At the r2SCAN level, a (001)-oriented NaHS surface (P2_1/m, #11) (11.6 Å thin film) shows a surface energy per unit area of 0.22 J/m².
At the PBEsol level, the P_S defect in ordered Cd0.5Zn0.5S0.5Se0.5 (P3m1, #156) (substitution level 1/9) shows an a-axis length of 4.038 Å, a lattice parameter c of 6.681 Å, an average distance from the dopant site to its 4 nearest neighbors of 2.423 Å and a change in average atomic volume of 0.003 %.
At the PBEsol level, a (010)-oriented marcasite-type FeP2 surface (Pnnm, #58) (16.8 Å thin film) (remark: doubtful) shows an electron affinity (EA) of 5.23 eV.
At the r2SCAN level, a film, in (10-11) orientation, of Te (roughly 10 Å in thickness, outermost Te sites occupied by Se) shows a VBM depth below vacuum of 5.15 eV.
At the r2SCAN+D3(BJ)-ATM level, a sheet of WVS4 (C2/m) (1 layer) shows an average DOS within approximately ±0.2 eV of the Fermi level of 0.437 states/eV per atom.
According to PBE, InSb has a mean atomic volume of 36.5 Å³/atom. In experiments on it, the volume is 33.98 Å³/atom (diffraction).
At the PET-MAD-S 1.6+D3(BJ) (machine-learned potential) level, a freestanding sheet of CdTeMoO6 (P-42_1m, #113) (layer count 1) shows a cleaving energy of 0.58 J/m².
At the PBE+D3(BJ) level, a sheet of In2Ga4Se3S3 (Cm) (1 layer) (remark: doubtful) shows an electron affinity (EA) of 4.19 eV.
According to MACE-MPA-0+D3(BJ) (machine-learned potential), In6Se5S (Cm, #8) (remark: without LO-TO splitting) has a highest-frequency Γ mode without LO–TO splitting of 273 cm-1.
According to HSE06, a sheet of Sn3H (with F for the outermost H) has a calculated bandgap energy of 0.00 eV.
At the PBE level, Ba2SrSnHf4O12 (I4/mmm) shows an electron band mass of 0.96 m0.
According to PBE, a (11-20)-oriented RhCo surface (P-6m2, #187) (5.3 Å thin film) has a magnetization M of 1.51 μ_B/atom.
According to r2SCAN, tetragonal SrTiO3 has a calculated bandgap energy of 2.30 eV. Experimentally, it has a band gap of 3.26 eV (perovskite, single crystal, 3 K, optical absorption).
At the PBEsol level, the (110) surface of RuNiAl2 (P4/mmm) (6.3 Å film) shows a mean distance to the closest neighbouring atom of 2.490 Å, a geometric slab thickness excluding atomic radii of 4.236 Å and a shortest interatomic distance of 2.412 Å.
At the HSE06@PBE level, the W_Mo[0] defect (site 1 of 2) in ordered W0.25Mo0.75Se2 (P-6m2, #187) (36 atoms per supercell) shows a calculated maximum bandgap in the neighbourhood of the Fermi energy of 1.224 eV and a calculated energy gap between occupied and unoccupied states of 1.224 eV.
According to MACE-MPA-0 (machine-learned potential), 1T-TiSe2 (remark: doubtful: it includes the strain energy of another functional's geometry) has an E_form of -1.09 eV/atom.
According to PBE+D3(BJ), a freestanding sheet of GeSSe (P3m1, #156) (layer count 1) (remark: doubtful) has a VBM depth below vacuum of 5.57 eV.
At the PBE level, a (110)-oriented HP3-SiS2 surface (8.0 Å thin film) shows a VBM depth below vacuum of 6.76 eV.
At the PBE level, HfSnGe4Si2O16 (C2/m, #12) shows a hole effective mass mh* harmonically averaged over directions of 1.573 m0.
At the PET-OMAD-S (machine-learned potential) level, the Bi_Sb defect in aurostibite (AuSb2) (substitution level 1/16) shows a substitution energy of 0.10 eV.
At the PBEsol level, the (10-10) surface of Li6AgZn (R-3m) (6.5 Å film) shows a workfunction of 2.90 eV.
According to PBEsol, ordered Ga0.5Al0.5P0.5Sb0.5 (R3m, #160) (remark: doubtful) has an average DOS within approximately ±0.2 eV of the Fermi level of 0.038 states/eV per atom.
According to PBE+D3(BJ), the (010) surface of InAl4P3As2 (Cm) (8.0 Å film) has an electron affinity (EA) of 4.15 eV.
According to PET-OMat-S (machine-learned potential), a (001)-oriented ordered Ge0.5Si0.5O2 surface (P-42_1m, #113) (16.7 Å thin film) has a surface energy per unit area of 2.31 J/m².